Calculated properties

crystal	space group	case	expt.	method	remark	result
β-Ge3N4	-	-	a = 8.028, c = 3.077 Å (β); Ge3N4 (phase not stated): density = 5.24 g/cm³ (298 K)	DFT (PBEsol)	-	lattice constant a 8.057 Å; lattice constant c 3.085 Å; density 5.246 g/cm³; mean distance to the nearest neighbour 1.837 Å; shortest distance from N to its first shell of neighbours 1.835 Å; longest distance from N to its first shell of neighbours 1.850 Å
MnFe2Ni3	#10	under biaxial strain of -2.25% in the (001) plane	-	DFT-LDA	-	density of states within about 0.2 eV of the Fermi level 1.235 states/eV per atom; spin polarisation near the Fermi level 17.56 %; largest spin moment on one atom 2.166 μB
Mn3SnC	R-3m	-	-	DFT (PBE)	-	density 8.117 g/cm³; mean distance to the nearest neighbour 2.115 Å; lattice constant a 5.442 Å; lattice constant c 7.072 Å; mean distance from the C site to its 6 nearest neighbours 1.964 Å
Ni2InSb	#31	uniaxial [010] strain of -3%, laterally clamped	-	DFT (PBEsol)	-	mean distance to the nearest neighbour 2.536 Å; shortest distance from Sb to its first shell of neighbours 2.488 Å; longest distance from Sb to its first shell of neighbours 2.598 Å
SiGe	#8	-	-	DFT (PBEsol)	-	energy relative to the Pmma order -0.272 meV/atom
BiMnO3	#221	-	BiMnO3 (perovskite): density = 8.43 g/cm³ (from unit-cell volume)	rev-vdW-DF2	-	density 8.910 g/cm³; mean distance to the nearest neighbour 2.097 Å; lattice constant a 3.874 Å; shortest distance from Bi to another atom 2.739 Å
SnZn3Hf4O12	#204	-	-	MACE-MPA-0 (machine-learned potential)	-	longitudinal speed of sound in a polycrystal 5.968 km/s; transverse speed of sound in a polycrystal 3.101 km/s; elastic Debye temperature 449.2 K
ReMo3S8	#187	-	-	PBE+D3(BJ)	-	density of states within about 0.4 eV of the Fermi level 0.256 states/eV per atom; spin polarisation near the Fermi level 7.88 %; largest spin moment on one atom 0.178 μB
HfWN2	#187	-	-	DFT (PBE)	-	density 14.74 g/cm³; mean distance to the nearest neighbour 2.195 Å; lattice constant a 2.962 Å; lattice constant c 5.786 Å; mean distance from the W site to its 6 nearest neighbours 2.146 Å
Ta2MoC3	#139	-	-	DFT (PBE)	-	density of states within about 0.2 eV of the Fermi level 0.380 states/eV per atom
hexagonal ReB2	P63/mmc	at 4 GPa	ReB2 (P63/mmc) at ambient pressure: melting point = 2673 K (thermal analysis)	r2SCAN meta-GGA	-	density of states within about 0.2 eV of the Fermi level 0.195 states/eV per atom; melting point 2649 K
H4AsF	#186	-	-	DFT-LDA	-	mean electron mass 0.53 m_e
Mn2NiCo	#12	under an applied pressure of 7.5 GPa	-	WC	-	density of states within about 0.2 eV of the Fermi level 1.534 states/eV per atom; mean Fermi velocity 2.591 10⁵ m/s
MgZn2S2Se	#156	-	-	DFT (PBE)	-	theoretical smallest direct gap 1.672 eV
SnGeSiN4	#6	uniaxial [100] strain of +1%	-	HSE06@PBE	-	theoretical smallest direct gap 2.994 eV
GeSiO4	#69	under an applied pressure of 12 GPa	-	DFT (PBE)	-	mean electron mass 0.58 m_e
Cs5Fe2MnO6	#122	-	-	PBE+U	-	volume 23.7 Å³/atom
CdSnTeSe	#187	same cell size and shape as CdGeTeSe	-	rev-vdW-DF2	doubtful	density of states within about 0.2 eV of the Fermi level 0.101 states/eV per atom
Ga4TeSe3	#156	-	-	RPBE+D3	-	theoretical smallest direct gap 0.478 eV
Pt2GeSi	#11	under biaxial strain of +1% in the (001) plane	-	DFT (PBEsol)	-	lattice constant a 5.708 Å; lattice constant b 3.673 Å; lattice constant c 5.972 Å; density 13.02 g/cm³; mean distance to the nearest neighbour 2.442 Å; shortest distance from Pt to its first shell of neighbours 2.406 Å
SiGe7	#215	+1.6% (111) biaxial strain, out-of-plane dimension fixed	-	PET-OMAD-S (machine-learned potential)	without LO-TO splitting	top optical phonon 361 cm-1
AlGa2As3	#44	-	-	MACE-MPA-0 (machine-learned potential)	-	energy of formation -0.40 eV/atom
SrCaHf2O6	#121	-	-	SevenNet-l3i5 (machine-learned potential)	without LO-TO splitting	top optical phonon 805 cm-1
Mo2SSe3	#187	under biaxial strain of -1.5% in the (0001) plane	-	HSE06@PBE	-	theoretical band gap 0.88 eV